Computed values

- CaSiTeO6 (P-6c2), +1.5% uniaxial strain along [0001]: HSE06 theoretical E_gap 5.40 eV
- 4H-ZnS, uniaxial strain ∥ [11-20]: -2.4%: PET-OMat-S (machine-learned potential) average volume per atom 20.0 Å³ per atom [experiment: unstrained ZnS (4-layer polytype, P63mc): volume = 19.81 Å³/atom (diffraction)]
- PbHg2ZnS4 (I-42m): PET-OMAD-S (machine-learned potential) G_Hill 5.60 GPa, VRH Young's modulus 16.23 GPa, stiffness matrix element C11 71.92 GPa, stiffness matrix element C12 54.23 GPa, stiffness matrix element C13 49.49 GPa, stiffness matrix element C33 50.61 GPa
- MgCdSTe (P3m1), uniaxial strain ∥ [0001]: -0.5%: optPBE-vdW strain energy per atom 0.150 meV/atom, longitudinal stress in uniaxial tension (+) or compression (−) -0.273 GPa